C14 TaMn2 was studied in r2SCAN, from the optical spectrum, where its Drude plasma energy ħω_p equals 2.07 eV.

Mg2BeN2 in R-3m was studied in evGW0, where its computed bandgap equals 3.63 eV.

Within optB86b-vdW, In2Se3 in P63mc is found to have an energy cost of exfoliation per unit area (ΔE_exf) of 21.4 meV/Å^2.

The (0001) surface of hexagonal YMnCo4 in P63mc was studied in DFT-r2SCAN, where its surface formation energy equals 1.94 J/m².

Within DFT-r2SCAN, trigonal Ti3CN2 in P-3m1 is found to have a resistivity ρ at 300 K of 16.6 μΩ-cm.

rhombohedral In3SeS3 in R3m was studied in DFT-PBEsol, where its compression modulus equals 32 GPa.

Within DFT-HSE06, monoclinic BaCdTe2 in C2/c is found to have a formation energy from the elements of -1.25 eV per atom.

hexagonal LiAlSi7As2 in P63mc was studied in DFT-r2SCAN, where its density equals 2.75 g/cm3, its energy above the convex hull of competing phases equals 51 meV per atom and its E_coh equals 4.15 eV per atom.

As measured, CaSiN2 (Pbca) has a volume of 12.11 Å³/atom (150 K, diffraction). orthorhombic calcium silicon nitride was studied in DFT-r2SCAN, where its cell volume per atom equals 12.0 Å3/atom.

The (110) surface of orthorhombic Rb4Hf4Ge3O16 in Pba2 was studied in DFT-r2SCAN, where its ionization potential (IP) equals 4.30 eV.

Within phonons alone in r2SCAN, at 300 K, LiMgAg6 in Fm-3m (spin-orbit: if heavy) is found to have a phonon contribution to the electrical resistivity at 300 K at the r2SCAN level, with any spin-orbit coupling (SOC) correction included of 3.41 μΩ-cm and a r2SCAN electron mean free path at 300 K, including any spin-orbit correction of 28.0 nm.

ZnAl3ZrN5 in P63mc was studied in DD-RSH-CAM with spin-orbit coupling, where its computed bandgap equals 3.47 eV.